Calculated properties

monoclinic Ag2 Cd1 S4 Si1 in P21/c, No. 14 was studied in DFT (r2SCAN), where its modulus of rigidity (G) equals 15 GPa and its Young's modulus of elasticity equals 39 GPa.
LaRu3Rh3As4 in P-6m2 was studied in DFT (LDA), where its bulk modulus B equals 219 GPa.
monoclinic Bi1 O9 V3 in P21, No. 4 was studied in DFT (r2SCAN), where its crystallographic density Dx equals 4.05 g/cm³, its E_hull (compound itself excluded from the hull) equals 31 meV atom⁻¹ and its cohesion energy equals 5.50 eV per atom.
orthorhombic Ge2 Ir12 Ta3 in Amm2, No. 38 was studied in DFT (r2SCAN), where its crystallographic density Dx equals 19.16 g/cm³, its E_hull (compound itself excluded from the hull) equals 97 meV atom⁻¹, its cohesion energy equals 7.40 eV per atom and its N(EF) equals 0.48 per eV per atom.
orthorhombic Hg1 I2 in Ibam, No. 72 was studied in HSE06+D3, where its theoretical direct gap Eg^dir equals 2.61 eV, its crystallographic density Dx equals 6.62 g/cm³ and its E_hull (compound itself excluded from the hull) equals 39 meV atom⁻¹. In the lab, Hg1 I2 (P42/nmc) shows a density of 6.4 g/cm³ (300 K). In the lab, Hg1 I2 (tetragonal, P42/nmc) shows a band gap of 2.13 eV (300 K, direct).
monoclinic Ag2 Al2 Ge1 S8 Sn3 in P21, No. 4 was studied in r2SCAN+rVV10, where its formation energy per atom equals -0.6 eV per atom.
Within DFT (r2SCAN), tetragonal Al8 Ni5 Pt5 Ti1 Zn1 in I-4, No. 82 is found to have a V/N of 13 Å3/atom.
Within DFT (r2SCAN), orthorhombic Mn1 O6 Ti2 in Pnnm, No. 58 is found to have a maximum local moment m_max of 2.50 μB, a μ_0M_s of 0.00 T and a ferromagnetic stabilization energy relative to the lowest competing magnetic order of -5 meV per magnetic atom.
altaite (PbTe) was studied in DFT (r2SCAN), where its magnetic moment equals 0.0 Bohr magnetons per atom.
Within DFT (r2SCAN), tetragonal Cd3 Hg1 In1 Li1 Se4 Te2 (110) in P-421m, No. 113 is found to have a surface energy γ of 0.3 J/m².
tetragonal Al12 C5 S8 (100) in I-4, No. 82 was studied in r2SCAN+rVV10, where its surface energy γ equals 1.7 J/m².
Within r2SCAN+rVV10, tetragonal As2 Cd1 in I4122, No. 98 is found to have a magnetic moment of 0.0 Bohr magnetons per atom.
Within r2SCAN+U, tetragonal Mn5 O13 Sr5 in P4/m, No. 83 is found to have a V/N of 12 Å3/atom. In experiments on it, the volume is 12.29 Å³/atom (293 K, diffraction).
orthorhombic F2 In1 Mn1 O4 in Cmme, No. 67 was studied in hybrid DFT (HSE06), where its theoretical direct gap Eg^dir equals 3.36 eV and its theoretical band gap with SOC equals 3.31 eV.
Within r2SCAN+D4, monoclinic Mo1 Te4 Ti1 in Pm, No. 6 is found to have a bulk modulus B of 32 GPa.
Within hybrid DFT (HSE06), monoclinic O18 Sr5 Tl1 Zn12 in Pm, No. 6 is found to have a theoretical band gap with SOC of 2.34 eV, a crystallographic density Dx of 6.34 g/cm³ and an E_hull (compound itself excluded from the hull) of 78 meV atom⁻¹.
Within hybrid DFT (HSE06), tetragonal Al1 Cu1 P4 Si2 in I-4, No. 82 is found to have a theoretical direct gap Eg^dir of 1.62 eV.
monoclinic Cu1 Ga2 O6 P1 in C2/c, No. 15 was studied in hybrid DFT (HSE06), where its theoretical Eg equals 3.2 eV.
Within DFT (r2SCAN), the (0001) surface of ZnNi4O8 in R-3m is found to have a surface energy γ of 0.9 J/m².
tetragonal Ag1 Al1 Cd2 S4 in I-42m, No. 121 was studied in DFT (r2SCAN), where its hydrogenic donor binding energy equals 42.5 meV, its hydrogenic donor radius equals 19.9 Å and its static permittivity εs in the screened Coulomb potential of a point charge equals 8.5.
Within r2SCAN+rVV10, rhombohedral Co3 Cu1 Ga4 in R3, No. 146 is found to have a formation energy per atom of -0.1 eV per atom.
Within DFT (r2SCAN), orthorhombic O6 Ta2 Zn1 in Pbcn, No. 60 is found to have a V/N of 11 Å3/atom. Experimentally, it has a volume of 11.32 Å³/atom (diffraction).
tetragonal O4 Sc1 V2 in I41/amd, No. 141 was studied in DFT (r2SCAN), where its magnetic moment equals 0.0 Bohr magnetons per atom.
Within learned potential, on a structure that it relaxed and DFT didn't, the (112) surface of CoNi2Ir5 in P-4m2 (slab: large) is found to have an E_ads(N) from an ML potential on its own relaxed geometry without DFT relaxation of -0.26 eV, an E_ads(O) from an ML potential on its own relaxed geometry without DFT relaxation of 0.37 eV and an E_ads(N) − E_ads(O) from an MLIP (MLIP-relaxed structure, no DFT relaxation) of -0.63 eV.